Simulation summary

Formula & Symmetry & System & Method & Remark & Formation enthalpy [eV/atom] & lab value \\
\hline
InB2N3 & R-3c & - & rev-vdW-DF2 & - & -0.61 & - \\
Ru2PdNiSi2 & P-6m2 & - & LDA & doubtful: it includes the strain energy of another functional's geometry & -0.34 & - \\
La$_2$ZnZr$_3$O$_{10}$ & I-4m2, tetragonal & - & GGA-PBE & - & -3.10 & - \\
LuYO$_2$F$_2$ & R3m, rhombohedral & - & GGA-PBEsol & - & -3.89 & - \\
PbCdS$_2$ & R3m, rhombohedral & - & GGA-PBE & - & -0.47 & - \\
Zr$_2$NbN$_3$ & Immm, orthorhombic & - & PET-OMat-S (machine-learned potential) & - & -1.53 & - \\
In$_8$P$_7$As & R3, rhombohedral & - & r2SCAN+D3(BJ) & doubtful: it includes the strain energy of another functional's geometry & -0.25 & - \\
Hg$_4$SeTe$_3$ & P-43m, cubic & - & GGA-PBE & - & -0.17 & - \\
CdCuSn2O6 & R3 & - & MACE-MPA-0 (machine-learned potential) & - & -1.39 & - \\
15R-zinc(II) sulfide & - & initialized in form 2 of R3m & PET-OMAD-S (machine-learned potential) & - & -0.83 & ZnS (phase not stated): formation enthalpy = -205.98 kJ/mol (298.15 K) \\
WZr$_4$C$_5$ & R-3m, rhombohedral & - & GGA-PBE & - & -0.75 & - \\
lutetium tantalate & I-4m2, tetragonal & - & vdW-DF2 & - & -3.51 & - \\
In$_2$GaN$_3$ & P3m1, trigonal & - & PET-OMat-S (machine-learned potential) & - & -0.08 & - \\
CDA & P2$_1$, monoclinic & - & PBE+D3(BJ) & - & -1.32 & - \\
Fe4STe3 & P4mm & - & PET-OMat-S (machine-learned potential) & doubtful: it includes the strain energy of another functional's geometry & -0.15 & - \\
MoPt2-type VPt$_2$ & Immm, orthorhombic & - & MACE-MPA-0 (machine-learned potential) & - & -0.54 & formation enthalpy = -111.6 kJ/mol (direct synthesis calorimetry at 1473 K) \\
Rb$_2$LiRhF$_6$ & P-3m1, trigonal & - & GGA-PBEsol & - & -2.38 & - \\
La$_3$Si$_2$N$_3$O$_4$ & Immm, orthorhombic & - & GGA-PBE & - & -2.17 & - \\
y-YDS & - & - & AM05 & doubtful: it includes the strain energy of another functional's geometry & -3.20 & - \\
HfZr$_3$O$_8$ & C2/m, monoclinic & - & LDA & - & -3.95 & - \\
BaPbZr2O6 & Pmm2 & - & RPBE & doubtful: it includes the strain energy of another functional's geometry & -2.89 & - \\
GaAlN$_2$ & P3m1, trigonal & - & LDA & doubtful: it includes the strain energy of another functional's geometry & -1.28 & - \\
CsLaTi$_2$Te$_6$ & P-6m2, hexagonal & - & LDA & doubtful: it includes the strain energy of another functional's geometry & -0.87 & - \\
AlBNP & P3m1, trigonal & - & rVV10 & doubtful: it includes the strain energy of another functional's geometry & -0.06 & - \\
6H-SiC & P63mc & - & PBE+D3(BJ) & doubtful: it includes the strain energy of another functional's geometry & -0.32 & formation enthalpy = -65.2 kJ/mol (6H, 298 K) \\
Mg$_2$CdZn$_2$O$_5$ & Imm2, orthorhombic & - & GGA-PBEsol & - & -1.83 & - \\
ZrCo$_6$Tl$_6$ & Immm, orthorhombic & - & GGA-PBE & - & 0.39 & - \\
W2MoHfSi5 & Cm & - & PET-MAD-S 1.6 (machine-learned potential) & - & -0.22 & - \\
TaVSe$_5$ & Pm, monoclinic & - & TPSS & doubtful: it includes the strain energy of another functional's geometry & -0.40 & - \\
InGaAlN$_3$ & P3m1, trigonal & - & PET-OMat-S (machine-learned potential) & - & -0.55 & - \\
Nb$_2$CN & Imm2, orthorhombic & - & revPBE & doubtful: it includes the strain energy of another functional's geometry & -0.84 & - \\
Hf$_2$TaMoSi$_4$ & Pmm2, orthorhombic & - & WC & doubtful: it includes the strain energy of another functional's geometry & -0.37 & - \\